DFT results

Task: estimate the HSE06+D3 result for C4H8N2O2Se (P-1).
Answer: calculated band gap 3.40 eV

Task: estimate the HSE06 result for LuTaN2 (#194) (remark: doubtful).
Answer: calculated band gap 0.25 eV

Task: estimate the PBEsol+DMFT result for Ru2ZnGa (#139).
Answer: calculated band gap 0.00 eV

Task: estimate the N12 result for C12H8Br2AgN4 (#2) (remark: doubtful: a missing or small moment may come from starting with too little spin, or none).
Answer: calculated band gap 0.00 eV

Task: estimate the AM05 result for La2OSeF2 (#166).
Answer: calculated band gap 2.71 eV

Q: What does GW (G0W0 from PBE) give for CdGa2O4 spinel (at a pressure of 4 GPa)?
A: The calculated band gap is 3.32 eV.
Experiment gives CdGa2O4 (Fd-3m) at ambient pressure a band gap of 3.5 eV (powder, diffuse reflectance).

Task: estimate the LDA result for Pb2LiCuS2F2 (#115) (-2.4% isotropic strain within the (001) plane).
Answer: calculated band gap 1.03 eV

Task: estimate the HSE06+D3(BJ) result for C8H8N2O2 (#15).
Answer: calculated band gap 3.62 eV

Task: estimate the PBEsol result for SrPb2SnTe4 (#123) (shear strain of +1.5% between the [110] and [001] directions).
Answer: calculated band gap 0.58 eV

Task: estimate the HSE06 result for DySnO (P4/nmm) (remark: not the ground state).
Answer: calculated band gap 0.00 eV

Q: What does rev-vdW-DF2 give for HfTaSe4 (#164) (fixed TaPtSe4 cell)?
A: The calculated band gap is 0.00 eV.

Q: What does PBEsol0 give for Ba5B3O9F (Cm)?
A: The calculated band gap is 5.82 eV.
Measurements on Ba5B3O9F (orthorhombic, Sr5(BO3)3F type, Pnma) find an optical gap of 5.3 eV (single crystal, 300 K, optical absorption).

Task: estimate the HSE06 result for H2CdF4 (#12) (at a pressure of 5 GPa).
Answer: calculated band gap 7.03 eV

Q: What does optB86b-vdW give for Y2ScAlN4 (#12) (+1% [010] uniaxial strain)?
A: The calculated band gap is 0.28 eV.

Task: estimate the PBEsol result for Cu2ZnZrSe4 (#121).
Answer: calculated band gap 0.78 eV

Task: estimate the PBEsol+SOC result for MgRhCo2C (#123).
Answer: calculated band gap 0.00 eV